| formula | space group | case | theory | remark | result | observed |
|---|---|---|---|---|---|---|
| SnSiGeO6 | P2, No. 3 | - | rigid-ion Morse (force field) | without LO-TO splitting | ω_max(Γ) 1049 cm^-1 | - |
| molybdenum sulfide (MoS2) | - | freestanding sheet | PBE | - | CBM depth below vacuum 4.25 eV | - |
| SnSiGe2 | R3m | -1.6% uniaxial strain along [0001] | PET-MAD-S 1.6 (machine-learned potential) | - | strain-induced change in total energy 2.182 meV atom⁻¹; uniaxial stress (tension positive) -1.715 GPa | - |
| cadmium zinc telluride (CdZnTe2) | P3m1, No. 156 | - | PET-OMAD-S (machine-learned potential) | - | average volume per atom 31.1 Å³/atom | - |
| indium gallium aluminum selenide (In3Ga4AlSe8) | P3m1, No. 156 | +2% uniaxial deformation along [1-100], cell otherwise fixed | MACE-MPA-0+D3(BJ) (machine-learned potential) | - | strain-induced change in total energy 2.553 meV atom⁻¹; uniaxial stress (tension positive) 1.508 GPa | - |
| BaGe2O5 | P-1, No. 2 | - | LDA | - | CBM effective mass 0.31 mₑ | - |
| InAlSb2 | R-3m | - | PBE | - | a-axis length 4.162 Å; lattice constant c 21.23 Å; mass density 6.028 g/cm^3; avg. NN distance r_NN 2.928 Å | - |
| cubic perovskite PbSnO3 | Pm-3m | at 5 GPa | MS2 | - | average volume per atom 13.0 Å³/atom | PbSnO3 (Fd-3m) at ambient pressure: volume = 15.39 Å³/atom (diffraction) |
| hafnium molybdenum nitride (HfMo2N3) | P-3m1, No. 164 | - | PBE | - | N(E) within ~0.4 eV of E_F 0.379 states/eV per atom | - |
| matlockite-type BaFI | - | uniaxially strained by +1.6% along [100] | PBEsol+D3(BJ) | - | theoretical E_g 3.77 eV | - |
| HfTi2CN2 | Imm2, No. 44 | uniaxially strained by -0.5% along [100] | r²SCAN | - | N(E) within ~0.2 eV of E_F 0.350 states/eV per atom | - |
| Hf2GeSiO8 | Cmm2 | - | GLLB-SC | - | CBM effective mass 0.61 mₑ | - |